First-principles data

In the lab, CaGe2O5 (P-1) shows a volume of 11.35 Å³/atom (diffraction). With MACE-MPA-0 (machine-learned potential), we obtain for triclinic CaGe2O5 (remark: doubtful) a mean atomic volume of 11.9 Å^3/atom.
With PET-MAD-S 1.6 (machine-learned potential), we obtain for ordered K2Na0.25Li0.75As in Imm2 a mean atomic volume of 30.3 Å^3/atom.
Measurements on unstrained AgIn2 (I4/mcm) find a volume of 22.17 Å³/atom (diffraction). Calculations on CuAl2-type AgIn2 (-1.5% uniaxial strain along [001]) with r²SCAN+SOC yield a mean atomic volume of 22.3 Å^3/atom.
Calculations on GeAs2Te4 in R-3m (+2% uniaxial strain along [11-20]) with r²SCAN+rVV10 yield a mean atomic volume of 28.0 Å^3/atom.
Calculations on CuH6IrLi2 in P-3m1 with LDA yield a mean atomic volume of 9.1 Å^3/atom.
With PET-MAD-S 1.6 (machine-learned potential), we obtain for wurtsalt N2ZnZr a mean atomic volume of 12.2 Å^3/atom.
With MACE-MPA-0 (machine-learned potential), we obtain for GaIn2PSb2 in I-4m2 a mean atomic volume of 30.6 Å^3/atom.
As measured, unstrained BFe (Pnma) has a volume of 8.23 Å³/atom (300 K, diffraction). Calculations on BFe in P-6m2 (+0.75% uniaxial strain along [1-100]) with HSE06 yield a mean atomic volume of 7.9 Å^3/atom.
With r2SCAN, we obtain for O7Sc2Sn2 in Fd-3m a mean atomic volume of 11.8 Å^3/atom.
With PBEsol, we obtain for Au3NiSn3 in R-3 a mean atomic volume of 19.7 Å^3/atom.
With MS2, we obtain for S3Sn in P4/nmm a mean atomic volume of 21.9 Å^3/atom.
Calculations on wolframite-type MoNiO4 in P2/c (at 5 GPa) with r2SCAN yield a mean atomic volume of 10.2 Å^3/atom.
With SevenNet-0 (machine-learned potential), we obtain for Cd3Mg3S2Se4 in P3m1 a mean atomic volume of 27.2 Å^3/atom.
With SevenNet-0 (machine-learned potential), we obtain for BaBrCaP in R-3m a mean atomic volume of 34.3 Å^3/atom.
Calculations on In3Ga5Sb5As3 in Pmm2 with MACE-MPA-0 (machine-learned potential) yield a mean atomic volume of 29.7 Å^3/atom.
With r²SCAN+rVV10, we obtain for HfMgPtZn in P42/mmc (+3.6% biaxial strain in the (001) plane) a mean atomic volume of 17.2 Å^3/atom.